First-principles data

When monoclinic ordered Ta0.25Nb0.75P in C2 (+1.5% equibiaxial strain in (001)) is calculated with PET-OMat-S (machine-learned potential), the cell volume per atom is 16.5 Å³ per atom.

When monoclinic ordered Hg0.125Zn0.875Te in Pm (-1.5% equibiaxial strain in (010)) is calculated with Stillinger-Weber (force field), the cell volume per atom is 28.5 Å³ per atom.

When orthorhombic Bi2RuAlO6 in Pmm2 is calculated with r²SCAN, the calculated bandgap is 0.00 eV.

Experimentally, BN (F-43m) has a highest zone-centre phonon of 1056 cm⁻¹ (zinc blende (cubic), Raman scattering). When zinc-blende boron nitride is calculated with PBE+D4 (remark: without LO-TO splitting), the highest-frequency Γ mode without LO–TO splitting is 1046 cm⁻¹.

We ran BLYP on CoMoSi in P-62m (at 3 GPa) and found that its density of states within about 0.2 eV of the Fermi energy is 1.008 states/eV per atom.

When hexagonal CrMoN2 in P6_3/mmc (+3.6% equibiaxial strain in (0001)) is calculated with optB88-vdW, the cell volume per atom is 9.6 Å³ per atom.

When Nb3CN2 in Pmmn (-1% biaxial strain in the (001) plane) is calculated with GGA-PBE, the cell volume per atom is 10.9 Å³ per atom.

We ran DFT-LDA on orthorhombic Ga4P2AsSb in Pmm2 and found that its calculated min. direct gap is 0.394 eV.

In experiments on GaAs (F-43m), the bulk modulus is 74.9 GPa (300 K). We ran GGA-PBEsol on hexagonal gallium arsenide in P6_3/mmc and found that its incompressibility is 80 GPa.

When BAlN2 in P-4m2 (-1.5% biaxial strain in the (001) plane, other dimensions held) is calculated with r²SCAN, the conduction-band effective mass is 0.41 m0.

When Cs2SnGeBr3Cl3 in Pmmm is calculated with GGA-PBEsol, the heat of formation is -1.37 eV per atom.

We ran GGA-PBE on trigonal CdPtSe2 in P-3m1 (remark: doubtful) and found that its density of states within about 0.2 eV of the Fermi energy is 0.110 states/eV per atom.

When cinnabar-type mercuric oxide (uniaxial strain ε = +1.5% along [1-100]) is calculated with PBE+D3(BJ) (remark: without LO-TO splitting), the highest-frequency Γ mode without LO–TO splitting is 552 cm⁻¹.

When tetragonal ThIn4C4 in I4/m is calculated with PET-OMat-S (machine-learned potential) (remark: without LO-TO splitting), the highest-frequency Γ mode without LO–TO splitting is 527 cm⁻¹.

We ran GGA-PBEsol on rhombohedral In2NSb in R3m (uniaxial strain ε = -1.5% along [11-20]) (remark: doubtful) and found that its average Fermi velocity is 5.271 10⁵ m/s.

We ran r2SCAN+rVV10 on monoclinic Ti3WSi4 in Pm and found that its density of states within about 0.2 eV of the Fermi energy is 0.511 states/eV per atom.

When orthorhombic Ba2ZrGeO6 in Amm2 is calculated with GGA-PBEsol, the heat of formation is -2.82 eV per atom.

We ran PET-OMAD-S (machine-learned potential) on orthorhombic YHf2Nb in Pmm2 and found that its heat of formation is 0.21 eV per atom.

Experiment gives PbZrO3 (Amm2) a = 4.134, b = 5.89, c = 5.897 Å (diffraction, on the paper's own axes). Experiment gives unstrained PbZrO3 (Pbam) a density of 8.3 g/cm³. We ran r²SCAN on orthorhombic lead zirconate in Amm2 (-0.8% equibiaxial strain in (010)) and found that its lattice constant a is 4.104 Å, its cell length b is 5.932 Å, its c-axis lattice parameter is 5.974 Å, its calculated density is 7.910 g/cm3, its mean nearest-neighbor separation is 2.098 Å and its shortest Zr nearest-neighbour distance is 2.020 Å.

When rhombohedral BiInS3 in R3c is calculated with GGA-PBEsol (remark: without LO-TO splitting), the highest-frequency Γ mode without LO–TO splitting is 302 cm⁻¹.

We ran DFT-LDA on orthorhombic TiNiSi4 in Amm2 and found that its cell volume per atom is 12.8 Å³ per atom.

We ran GGA-PBE on rhombohedral ordered In0.5Al0.5Sb in R3m and found that its calculated density is 4.816 g/cm3, its mean nearest-neighbor separation is 2.740 Å, its lattice constant a is 4.545 Å, its c-axis lattice parameter is 22.29 Å and its average nearest-neighbor distance at the 4-coordinate In site is 2.834 Å.

When tetragonal BaAl2ZrO6 in P4/mmm is calculated with HSE06@PBE, the calculated bandgap is 3.56 eV.

We ran DFT-LDA on hexagonal ScB3N4 in P-6m2 and found that its density of states within about 0.2 eV of the Fermi energy is 0.265 states/eV per atom.